Simulation summary

| Formula | Space group | Case | Theory | Remark | Result | measured |
|---|---|---|---|---|---|---|
| K4AsF | R-3m, rhombohedral | - | DFT-PBE | - | calculated direct band gap 0.345 eV | - |
| Ga3AlSc2As6 | Cm, monoclinic | at 1.5 GPa | DFT-PBE | - | lattice constant a 11.98 Å; unit-cell edge length b 5.302 Å; unit-cell parameter c 7.855 Å; crystal density 5.282 g/cm^3; average nearest-neighbor distance ⟨dNN⟩ 2.545 Å; average nearest-neighbor distance at the 5-coordinate As site 2.668 Å | - |
| TaBiSn2O6 | Pmm2, orthorhombic | - | HSE06@PBE | - | calculated direct band gap 2.867 eV | - |
| SiO2 | I-4, tetragonal | +1.5% biaxial strain parallel to (110) | DFT-PBE | - | volume 17.0 Å³/atom | unstrained SiO2 (P3221): volume = 12.55 Å³/atom (diffraction) |
| HgSiN2 | P3m1, trigonal | -1.2% biaxial strain parallel to (11-20) | MACE-MPA-0 (machine-learned potential) | - | volume 12.4 Å³/atom | - |
| rock-salt EuTe | Fm-3m, cubic | - | DFT (r2SCAN) | - | Fermi-surface average of vF 1.454 10⁵ m/s; max. atomic spin moment ms 6.569 μ_B | ordered moment = 6.94 μB (NaCl type, for Eu, extrapolated to 0 K) |
| Pb2Cd4SeS5 | P3m1, trigonal | - | DFT-PBEsol | - | E_f -0.51 eV atom⁻¹ | - |
| wurtzite InSb | P63mc, hexagonal | - | PET-OMat-S (machine-learned potential) | - | volume 36.5 Å³/atom | InSb (F-43m): volume = 33.98 Å³/atom (diffraction) |
| GeSi3C4 | Cm, monoclinic | -2% biaxial strain parallel to (001) | GFN1-xTB (tight binding) | - | N(E) within ~0.2 eV of EF 0.168 states/eV per atom; E(ε) − E(0) 9.086 meV/atom; half-trace of the in-plane stress tensor (compression negative) -6.287 GPa | - |
| CaPTe3 | R-3, rhombohedral | - | PBE+D3(BJ) | - | volume 31.6 Å³/atom | - |
| Gd2SbO2 | I4/mmm, tetragonal | with the lattice vectors of Gd2BiO2 | DFT-PBEsol | - | magnetic moment 2.79 μB per atom | - |
| MnPt3Ni2 | P2/m | - | DFT-PBEsol | - | E_f -0.17 eV atom⁻¹ | - |
| Si5GeN8 | Pm, monoclinic | (001) plane strained biaxially by +3%, remaining dimensions unchanged | PET-OMat-S (machine-learned potential) | - | E(ε) − E(0) 30.29 meV/atom; half-trace of the in-plane stress tensor (compression negative) 13.90 GPa | - |
| PdPtRb4C4 | P-3m1, trigonal | -1.5% biaxial strain parallel to (0001) | DFT-PBEsol | - | volume 25.0 Å³/atom | - |
| WMo2ReS8 | Pmm2 | +3% uniaxial strain along [100], other dimensions held | revPBE | - | N(E) within ~0.4 eV of EF 0.270 states/eV per atom | - |
| Ag2Br3 | R-3c | - | DFT-PBE | - | volume 27.3 Å³/atom | - |
| PdTiGe | P-62m, hexagonal | -2% [11-20] uniaxial strain | DFT-PBEsol | - | unit-cell parameter c 3.728 Å; crystal density 8.286 g/cm^3; average nearest-neighbor distance ⟨dNN⟩ 2.529 Å; distance from palladium to the closest atom in its first coordination shell 2.442 Å; longest center-to-vertex distance in the Pd coordination polyhedron 2.510 Å; ⟨ε⊥⟩ 0.727 % | unstrained PdTiGe (P-62m): a = 6.603, c = 3.7 Å (293 K, diffraction) |
| Cu4ICl3 | P-43m, cubic | -3% biaxial strain parallel to (111) | GFN1-xTB (tight binding) | - | volume 22.2 Å³/atom | - |
| Tl4Pt | Im-3m, cubic | - | DFT-PBEsol | - | E_f 0.14 eV atom⁻¹ | - |
| TaW | Cmmm, orthorhombic | - | MACE-MPA-0 (machine-learned potential) | - | arithmetic mean of the Voigt and Reuss shear moduli 95.18 GPa; polycrystalline Young's modulus (Hill) 258.0 GPa; νH 0.355; aggregate compressional wave velocity VP 4.877 km/s; aggregate shear-wave velocity VS 2.310 km/s; θD from the mean sound velocity 301.1 K | - |
| Hf2SrBaO6 | Pmm2, orthorhombic | - | MACE-MPA-0 (machine-learned potential) | without LO-TO splitting | ω_max(Γ) 768 cm^-1 | - |
| 4H-Ag | P63/mmc | started as P63/mmc | TPSS | - | calculated E_gap 0.00 eV | Ag (Fm-3m): band gap = 0 eV (a metal, no gap) |
| LiNa3Cl3I | R3m, rhombohedral | +2% biaxial strain parallel to (0001) | DFT (LDA) | - | volume 22.3 Å³/atom | - |
| BaPbZr2O6 | P4/mmm | - | PET-OMAD-S (machine-learned potential) | - | volume 14.4 Å³/atom | - |
| WZ InP | - | - | DFT (LDA) | - | stiffness matrix element C33 138.3 GPa; stiffness matrix element C44 27.58 GPa; νH 0.296; empirically estimated Vickers hardness 5.047 GPa; aggregate compressional wave velocity VP 4.869 km/s; aggregate shear-wave velocity VS 2.621 km/s | InP (F-43m): Poisson's ratio = 0.36, longitudinal speed of sound = 5.13 km/s; InP (sphalerite, F-43m): Knoop hardness = 535 kgf/mm² (H15 load); InP (zincblende, F-43m): transverse speed of sound = 3.103 km/s (300 K, one of two shear modes) |
| KInClBr | P4mm | +1% biaxial strain in the (100) plane | DFT-PBEsol | - | unit-cell parameter c 7.770 Å; crystal density 3.952 g/cm^3; average nearest-neighbor distance ⟨dNN⟩ 3.255 Å; distance from indium to the closest atom in its first coordination shell 3.319 Å; longest center-to-vertex distance in the In coordination polyhedron 4.054 Å; lattice strain Δd/d0 of the (100) planes -0.575 % | - |
| AuNb3 | Pm-3n, cubic | -1% [111] uniaxial strain | DFT-PBEsol | - | E(ε) − E(0) 0.748 meV/atom; σ (uniaxial, tension positive) -1.372 GPa | - |
| Ge9Si | R3m | - | GFN1-xTB (tight binding) | - | compression modulus 69 GPa | - |
| zinc-blende GaP | F-43m | - | PET-MAD-S 1.6 (machine-learned potential) | - | compression modulus 78 GPa | bulk modulus = 87.4 GPa (zincblende, EXAFS) |
| VNb2N3 | P-6m2, hexagonal | (0001) plane strained biaxially by +3.6%, remaining dimensions unchanged | DFT (LDA) | - | N(E) within ~0.4 eV of EF 0.272 states/eV per atom | - |
| Eu4PdSn | F-43m | - | PBE+U | - | E_f -0.47 eV atom⁻¹ | - |
| HfZrNb2O8 | P-4m2 | +1% biaxial strain in the (001) plane | PET-MAD-S 1.6 (machine-learned potential) | - | volume 11.0 Å³/atom | - |